We ran HSE06 on Ba₂VO₄ (P2₁/c) and found that its calculated electronic band gap is 2.6 eV.
When Na₂PdS₂ (Cmc2₁) is calculated with DD-r2SCANH with spin-orbit coupling, the calculated electronic band gap is 2.3 eV.
When chalcopyrite MgGeAs₂ is calculated with r2SCAN, the calculated electronic band gap is 1.2 eV.
When HgAs₂O₆ (P-31m) (start: HSE06) is calculated with GW (G0W0@HSE06), the calculated electronic band gap is 3.6 eV.
When Ga₂Se₅ (C2/m) is calculated with HSE06 with spin-orbit coupling, the calculated electronic band gap is 1.8 eV.
When Ba₃Sn₂ (P4₃2₁2) is calculated with HSE06, the calculated electronic band gap is 0.8 eV.
When BaW2O6 (C2/m) is calculated with HSE06, the calculated electronic band gap is 2.5 eV.
When MgCdZn₂O₄ (Pmn2₁) is calculated with r2SCAN, the calculated electronic band gap is 1.5 eV.
When LuPdGa (Pnma) is calculated with r2SCAN+rVV10, the calculated electronic band gap is 0.0 eV.
We ran HSE06 on Tl2Ti4O9 (C2/m) and found that its calculated electronic band gap is 4.0 eV.
When NaYIrO₄ (Amm2) is calculated with r2SCAN, the calculated electronic band gap is 0.0 eV.
When InSiS₃ (R-3) is calculated with DD-RSH-CAM with spin-orbit coupling, the calculated electronic band gap is 2.6 eV.
When Ga₄AsP₃ (P-43m) is calculated with HSE06, the calculated electronic band gap is 1.9 eV. As measured, GaP0.75As0.25 (alloy, F-43m) has a band gap of 2.12 eV (300 K, indirect, single-crystal epitaxial film, optical measurement).
When Al₂SiTe (I-42d) is calculated with r2SCANh, the calculated electronic band gap is 1.7 eV.
When Ni₃In₇ (Im-3m) is calculated with HSE06, the calculated electronic band gap is 0.0 eV.
When InSiP (Imm2) is calculated with r2SCAN+rVV10, the calculated electronic band gap is 1.1 eV.
We ran HSE06 on Cd₂MnSnO₆ (R3) and found that its calculated electronic band gap is 3.5 eV.
We ran GW (G0W0@r2SCAN) on defect chalcopyrite CdGa₂Te₄ (start: r²SCAN) and found that its calculated electronic band gap is 2.2 eV.
When Nd₂O₂S (P-3m1) is calculated with HSE06 (remark: 4f levels left out), the calculated electronic band gap is 3.9 eV. Measurements on it find an optical gap of 4.28 eV (at an unstated temperature).
We ran HSE06 on cubic HfO₂ and found that its calculated electronic band gap is 5.4 eV. Experiment gives HfO2 (amorphous) a band gap of 5.7 eV (electron energy loss spectroscopy).
When V-phase Sc₂AlSi₂ is calculated with r2SCAN, the calculated electronic band gap is 0.0 eV.
When Hf₂N₂Se (P-3m1) is calculated with HSE06, the calculated electronic band gap is 1.4 eV.
We ran an optimally tuned hybrid with spin-orbit coupling on Cu₂GaBS₄ (I-4) and found that its calculated electronic band gap is 3.3 eV.
We ran TASK on Zn₂SiO₅ (Imm2) and found that its calculated electronic band gap is 4.0 eV.